Calculated properties

CdZnSeTe (Pmm2), -2.4% biaxial strain in the (100) plane by BLYP+D3 -> lowest optical phonon at the zone centre (negative if imaginary) 22.66 cm⁻¹
rhombohedral LiZr4N4Cl4 (No. 166), (0001) plane strained biaxially by +1.5% by DFT (LDA) -> density of states within about 0.4 eV of the Fermi level 0.151 states/eV per atom
beta-Co by revPBE -> bulk modulus 198 GPa; vs experiment: bulk modulus = 182 GPa (300 K)
Tl2TeCl6 (Fm-3m), -1% uniaxial strain along [001] by GW (G0W0@PBE) -> computed smallest direct gap 3.633 eV
tetragonal PbTiO3, +3.6% strain along [001], no Poisson relaxation by DFT-PBE -> energy relative to the unstrained cell 2.567 meV/atom, uniaxial stress, positive in tension 1.581 GPa
wurtzite ZnO by DFT-PBE -> lowest optical phonon at the zone centre (negative if imaginary) 108.0 cm⁻¹
η-Cu2In (P63/mmc), on the lattice of Ni2In by DFT-r2SCAN -> density of states within about 0.2 eV of the Fermi level 0.165 states/eV per atom
hexagonal MnRhAs (No. 189) by DFT-PBEsol -> net magnetic moment 1.05 μB/atom